- ThPdPb [P63mc]: r²SCAN magnetization M 0.00 μB per atom
- Tm2LuScO6 [R3]: HSE (remark: 4f levels left out) calculated VBM–CBM gap 6.27 eV
- Au3SeCl [R3m]: r²SCAN+rVV10 ρ_calc 9.44 g/cm³, formation energy ΔEcp relative to the most competing phases 193 meV atom⁻¹, energy of cohesion 3.10 eV per atom
- MnFeVO6 [P-42_1m]: r²SCAN+U ρ_calc 4.88 g/cm³
- Li3Mn2In3O8 [P3m1]: r²SCAN+U magnetization M 0.00 μB per atom
- AlSeBr7 [R3m]: r²SCAN+rVV10 mean atomic volume 35.4 Å³/atom [measured: AlSeBr7 (Pc): volume = 34.65 Å³/atom (diffraction)]
- RhPtGa [Pnma]: r²SCAN mean atomic volume 14.3 Å³/atom
- K2CuNbSe4 [Fddd]: r²SCAN+rVV10 ρ_calc 4.03 g/cm³, formation energy ΔEcp relative to the most competing phases 8 meV atom⁻¹, energy of cohesion 4.02 eV per atom